crystal  space group  case  observed  functional  remark  result
PtZrTiS6  -  sheet, +1.5% biaxial strain in its plane  -  GLLB-SC  -  average electron effective mass 1.14 mₑ
fcc rhodium  -  -  -  PBE+SOC  -  mean density of states in a window of roughly ±0.2 eV centred on E_F 1.296 states/eV per atom; Fermi velocity averaged over the Fermi surface 6.001 10⁵ m/s
monoclinic InGaAlSb3  Cm, No. 8  -  -  MACE-MPA-0 (machine-learned potential)  -  lowest optical phonon frequency at Γ (imaginary shown as negative) 39.92 cm-1
2H-WSSe  P6_3mc, No. 186  -  WSSe (P3m1): optical gap 1.89 eV (film, 1 layer, 4 K, reflectance contrast and photoluminescence)  GFN1-xTB (tight binding)  -  calculated E_gap 1.52 eV
tetragonal GaN5O14  I-4, No. 82  P = 1.5 GPa  -  r²SCAN+D3(BJ)  -  calculated minimum direct energy gap 2.245 eV
hexagonal AgLiSO4  P6_3, No. 173  using the KLiSO4 cell parameters  -  DFT-r2SCAN  -  calculated E_gap 3.07 eV
fluorite-type platinum dialuminide  Fm-3m, No. 225  (001) in-plane biaxial strain of -1%  -  PET-OMAD-S (machine-learned potential)  -  lowest optical phonon frequency at Γ (imaginary shown as negative) 241.5 cm-1
zinc-blende InSb  F-43m  +2% uniaxial strain along [001]  unstrained InSb (F-43m): highest zone-centre phonon 184.8 cm⁻¹  PBE+D3(BJ)  without LO-TO splitting  highest Γ-point phonon frequency 172 cm-1
orthorhombic CoAg2Cu  Pmm2, No. 25  P = 3 GPa  -  DFT-PBEsol  -  calculated E_gap 0.00 eV
orthorhombic LaPt2GeAs  Pmm2, No. 25  -  -  PET-MAD-S 1.6 (machine-learned potential)  without LO-TO splitting  highest Γ-point phonon frequency 217 cm-1
cubic Na3CaLaSe4  P-43m, No. 215  -  -  rSCAN  -  calculated E_gap 2.96 eV
orthorhombic Si2GeO6  C222, No. 21  (100) plane strained biaxially by +2.4%, remaining dimensions unchanged  -  SevenNet-l3i5 (machine-learned potential)  -  E_strain 13.16 meV atom⁻¹; mean biaxial stress (tension positive) 5.710 GPa